{"compound": "orthorhombic TiBaO3", "system": "(001)-plane biaxial strain: +1.2%", "method": "rigid-ion Morse (force field)", "remark": "doubtful", "strain energy per atom [meV atom⁻¹]": 3.858, "avg. in-plane stress (+ = tension) [GPa]": 3.966}
{"compound": "In2TlAlSb4 (indium thallium aluminum antimonide)", "space_group": "No. 115", "method": "MACE-MPA-0 (machine-learned potential)", "formation energy from the elements [eV atom⁻¹]": -0.06}
{"compound": "Zn2Mg2S3Se", "space_group": "No. 156", "method": "GGA-PBEsol", "K_0 [GPa]": 64}
{"compound": "hexagonal close-packed Pd", "system": "applied [1-100]–[0001] shear of +6.75%", "method": "GGA-PBEsol", "lowest optical-branch frequency at the BZ center (negative for an imaginary mode) [cm^-1]": 57.94}
{"compound": "BiSnSbSe4", "space_group": "No. 160", "system": "uniaxially strained by -2% along [0001]", "method": "WC", "density of states within about 0.2 eV of the Fermi energy [states/eV per atom]": 0.347}
{"compound": "Cu2Sb-type Mn2Sb", "system": "uniaxially strained by -1.5% along [001]", "experimental value": "unstrained Mn2Sb (P4/nmm): volume 18.17 Å³/atom (diffraction)", "method": "GGA-PBE", "mean atomic volume [A^3/atom]": 16.3}
{"compound": "PdTaNbS6 (palladium tantalum niobium sulfide)", "system": "freestanding sheet", "method": "GGA-PBEsol", "density of states within about 0.2 eV of the Fermi energy [states/eV per atom]": 0.154}
{"compound": "TiS (titanium sulfide)", "space_group": "No. 187", "system": "uniaxially strained by +1% along [0001]", "method": "GFN1-xTB (tight binding)", "lowest optical-branch frequency at the BZ center (negative for an imaginary mode) [cm^-1]": 239.7}
{"compound": "InGaAl2N4 (indium gallium aluminum nitride)", "space_group": "No. 111", "method": "r²SCAN+D3(BJ)", "lowest optical-branch frequency at the BZ center (negative for an imaginary mode) [cm^-1]": 160.1, "mean clamped-ion dielectric constant": 5.175, "long-wavelength index of refraction (isotropic average)": 2.275}
{"compound": "B2 AlCo", "space_group": "No. 221", "method": "DFT-LDA", "density of states within about 0.2 eV of the Fermi energy [states/eV per atom]": 0.403, "Fermi velocity averaged over the Fermi surface [10⁵ m/s]": 3.402}
{"compound": "orthorhombic Ni3Sb", "system": "uniaxially strained by +2% along [001]", "method": "GGA-PBE", "average transverse strain [%]": -0.677}
{"compound": "Ru-Rh compound Ru9Rh", "space_group": "No. 187", "system": "(0001)-plane biaxial strain: -3%, cell clamped out of plane", "method": "GFN1-xTB (tight binding)", "strain energy per atom [meV atom⁻¹]": 46.33, "avg. in-plane stress (+ = tension) [GPa]": -19.56}